DFT results

formula, symmetry, case, experiment, method, remark, V/N [A^3/atom]
PbSnCdSe3, "I4mm, tetragonal", -, -, HSEsol, -, 25.9
V6MnCo, "Cmmm, orthorhombic", Cmmm ordering, -, DFT (PBEsol), -, 12.0
Bi2SbS4, "Imma, orthorhombic", [100] axis strained uniaxially by +2%, -, DFT (PBEsol), -, 25.8
Sc2Cr2CSi2, "C2/m, monoclinic", [001] axis strained uniaxially by +3%, -, DFT (PBEsol), -, 14.0
WSBr4, "P-1, triclinic", -, WSBr4 (P21/c): volume 29.21 Å³/atom (diffraction), PET-OMat-S+D3(BJ) (machine-learned potential), -, 28.5
Ti3NbC2N2, "R-3m, rhombohedral", -, -, DFT (r2SCAN), -, 10.1
CsHgInCl6, "P312, trigonal", -, -, TPSSh, -, 35.6
Zn3In3Si2TaO14, "P321, trigonal", -, -, DFT (r2SCAN), -, 12.2
Nb2Si2CGe3, "Cmm2, orthorhombic", -, -, DFT (PBEsol), -, 17.2
PbVO3, "P2_1/m, monoclinic", -, "PbVO3 (P4mm): volume 13.49 Å³/atom (293 K, diffraction)", MACE-MPA-0 (machine-learned potential), doubtful: it relaxed to a cell whose proportions differ from the given one's by over 8%, 16.6
MgAgZn2Se4, "P1, triclinic", -, -, DFT (r2SCAN), -, 24.4
RuCoNi2Si8, "R-3m, rhombohedral", P = 6 GPa, -, PET-MAD-S 1.6 (machine-learned potential), -, 12.8
Ga2Al3As5, Cm, -, -, PET-OMAD-S (machine-learned potential), -, 22.8
VMnCo6, "P-6m2, hexagonal", -, -, DFT (r2SCAN), -, 10.2
fcc Ar, Fm-3m, at 3 GPa, -, vdW-DF-cx, -, 28.2
cubic Laves phase TiCo2, -, -, volume 12.55 Å³/atom (diffraction), EAM (force field), -, 13.1